First-principles data

According to r2SCAN, monoclinic Ag₂Na₆Ni₅O₁₀ [Cm] has a net magnetic moment of 0.3 μB/atom.
At the PET-MAD-S 1.6 (machine-learned potential) level, tetragonal NbRh [P4/mmm] shows a volume of 16 Å³/atom. In experiments on NbRh (P4/mmm), the volume is 15.38 Å³/atom (diffraction).
According to HSE06@PBE, cubic perovskite O₃PbZr (pressure: 4 GPa) has a calculated band gap of 3.5 eV.
According to r2SCAN, cubic H₃HgNa [Pm-3m] has a volume of 12 Å³/atom.
According to AM05, HfTaSi2 [Pmmm] (remark: doubtful: it includes the strain energy of another functional's geometry) has a formation energy of -0.4 eV/atom.
According to MACE-MPA-0 (machine-learned potential), ZrGeO4 [P2/c] has a shear modulus (Hill average) of 31.11 GPa, a Young's modulus (Hill average) of 87.57 GPa, a Poisson's ratio (Hill average) of 0.407, a longitudinal speed of sound in a polycrystal of 6.353 km/s, a transverse speed of sound in a polycrystal of 2.512 km/s and an elastic Debye temperature of 362.4 K.
At the PBE level, hexagonal Cu₂In [P6/mmm] shows a density of states within about 0.2 eV of the Fermi level of 0.253 states/eV per atom and a mean Fermi velocity of 10.35 10⁵ m/s.
According to PBEsol, ZnGeN2 [P21/c] has an energy relative to the Ima2 structure of -384.0 meV/atom.
At the r2SCAN level, tetragonal Ba₂O₆SrV₂ [I4/mmm] shows a net magnetic moment of 0.0 μB/atom.
According to r2SCAN, tetragonal MoW [P4/mmm] (remark: doubtful: it includes the strain energy of another functional's geometry) has a formation energy of 0.0 eV/atom.
At the PBE level, rhombohedral GaP [R-3m] (+3.6% biaxial strain in (0001), no Poisson relaxation) shows an energy relative to the unstrained cell of 27.21 meV/atom and a mean in-plane stress, positive in tension of 5.242 GPa.
At the PBEsol level, orthorhombic As₂Cu₃I₂Ta [Cmm2] ((010) in-plane biaxial strain of +1.5%) shows a strain normal to the (010) plane of -1.088 %.